Computed values

Mg3PtAl3Ge2 (No. 189), substitutional Si impurity at the Ge site (SiGe), 1 out of 6 by DFT-LDA (remark: doubtful: it includes the strain energy of another functional's geometry) -> substitutional energy 0.27 eV
ScTiCu4Al2 (No. 141), (110) slab, d_slab = 8.6 Å by hybrid DFT (HSE06) (remark: doubtful: it includes the strain energy of another functional's geometry) -> surface energy 1.80 J/m²
α-AgVO3, (001) slab, d_slab = 5.3 Å by DFT (PBEsol) -> surface energy 0.40 J/m²
PtSe2 (No. 166), nanosheet, 5-layer-thick film by HSE12s -> theoretical min. direct gap 1.292 eV
WMo3 (Fm-3m), Fe substituting for Mo (next to 8 Mo), 1 in 24 by SCAN+rVV10 (remark: doubtful: the moment doesn't fit the electron count, so bands are partly filled on this k-mesh) -> total magnetization of the cell 3.047 Bohr magnetons, highest spin magnetic moment among all atomic sites 2.985 Bohr magnetons
Rb2ZrClBr5 (No. 107), neutral Cl antisite on the Br site (ClBr) (1-fold site), 36-atom host supercell by DFT (r2SCAN) -> theoretical maximum gap around the Fermi energy 3.087 eV, theoretical occupied-unoccupied gap 3.087 eV
Ti3MoC3N (No. 160), (11-20) slab, d_slab = 7.6 Å by DFT (r2SCAN) -> electron work function 3.73 eV
Ga3Al3Sb2PAs3 (No. 8), (010) slab, d_slab = 6.1 Å by DFT (PBEsol) -> electron affinity χ 4.96 eV
Rb2K2BeAs2, (11-20)-oriented film, ca. 8 Å thick, in the ordered crystal's own setting, outermost Be sites occupied by Zn by HISS -> theoretical electronic band gap 0.92 eV
La2Zn3Al6 (No. 157), substitutional Hf impurity at the La site (HfLa), 1 out of 6 by DFT (r2SCAN) -> DOS near EF (about ±0.4 eV) 0.247 states/eV per atom
Mg2RhAl4Ge2 (No. 12), neutral Ge vacancy (VGe), 36-atom simulation cell, with respect to the elemental phases by DFT-LDA (remark: doubtful: it includes the strain energy of another functional's geometry) -> defect formation energy 1.82 eV
Ta4NbW11 (No. 115) by optPBE-vdW (remark: doubtful: it includes the strain energy of another functional's geometry) -> formation energy from the elements -0.08 eV atom⁻¹
L12 UPb3 by hybrid DFT (HSE06) (remark: not the ground state) -> net magnetization 0.69 μB per atom
A15 Ta3Sn, substitutional Cd impurity at the Sn site (CdSn), 25% Cd doping by DFT (r2SCAN) -> DOS near EF (about ±0.4 eV) 1.057 states/eV per atom
IrTe6Br3 (No. 167) by r2SCAN+rVV10 -> unit-cell edge length a 14.80 Å, lattice constant c 9.845 Å [experiment: a = 14.624, c = 9.848 Å (X-ray cell quoted from ICSD 423673)]
CsAsH2 (No. 8), (010) slab, d_slab = 5.9 Å by SCAN+rVV10 -> theoretical min. direct gap 2.246 eV
Ir4CoAl5 (No. 123), (110) slab, d_slab = 6.3 Å by PBEsol+DMFT -> maximum dynamically screened moment of a d shell in the paramagnetic state 0.301 Bohr magnetons, max. instantaneous d moment 1.407 Bohr magnetons, quasiparticle mass renormalisation 1.213
ScPd2Sn (No. 194), (10-10) slab, d_slab = 11.6 Å by r2SCAN+SOC -> electron work function 3.79 eV
TiV5 (Cmmm), (100) surface, 6.5 Å film by DFT (r2SCAN) -> surface energy 2.47 J/m²
In3Al2NP4 (No. 8), (010) slab, d_slab = 5.9 Å by hybrid DFT (HSE06) -> theoretical min. direct gap 1.669 eV
ordered In0.75Ga0.25Te0.25Se0.75, nanosheet by DFT (PBEsol) (remark: doubtful) -> electron affinity χ 4.43 eV
ZrNbCN (No. 25), substitutional Se impurity at the N site (SeN) (next to 4 Nb and 2 Zr), 1 out of 8 by DFT (r2SCAN) -> unit-cell edge length a 3.262 Å, b-axis length 4.609 Å, lattice constant c 6.529 Å, average distance from the dopant site to its 6 nearest neighbors 2.558 Å, relative variation of the volume per atom 4.614 %
LiCaAs (No. 129) by DFT (PBEsol) -> formation energy from the elements -1.06 eV atom⁻¹
CoPd (No. 187), substitutional Al impurity at the Co site (AlCo) (next to 9 Co and 3 Pd), 6.25% Al doping by v2-sregTM -> DOS near EF (about ±0.4 eV) 0.947 states/eV per atom, spin polarization near EF -60.95 %, total magnetization of the cell 31.2 Bohr magnetons, highest spin magnetic moment among all atomic sites 2.065 Bohr magnetons
BaZnAl2 (R-3m), (11-20) surface, 6.5 Å film by AM05 -> DOS near EF (about ±0.2 eV) 0.563 states/eV per atom
Rb2MgCl2Br2 (No. 139) by hybrid DFT (HSE06) -> formation energy from the elements -1.97 eV atom⁻¹
Mg3Y3PtCu2 (No. 189) by DFT (r2SCAN) -> reflectivity at 589 nm 63.73 %, 589 nm refractive index 1.954, optical constant k at λ = 589 nm 3.581, 193 nm refractive index 1.236, optical constant k at λ = 193 nm 1.885
Nb4GaC2P (P-6m2), (11-20) surface, 6.4 Å film by DFT (r2SCAN) -> DOS near EF (about ±0.2 eV) 0.608 states/eV per atom
Si7C5 (Pm), neutral Li interstitial, 24-atom cell, C-rich by PET-OMAD-S (machine-learned potential) -> defect formation energy 0.50 eV
SrRuZnP (No. 129) by vdW-DF3-opt2 -> DOS near EF (about ±0.4 eV) 0.446 states/eV per atom
Y5AgCu2 (No. 140), neutral Cu antisite on the Y site (CuY) (12-fold site), 32-atom simulation cell, with respect to the elemental phases by DFT-LDA (remark: doubtful: it includes the strain energy of another functional's geometry) -> defect formation energy 1.29 eV
YLuO3 (No. 161), (11-20) slab, d_slab = 8.5 Å by DFT (PBEsol) -> surface energy 1.33 J/m²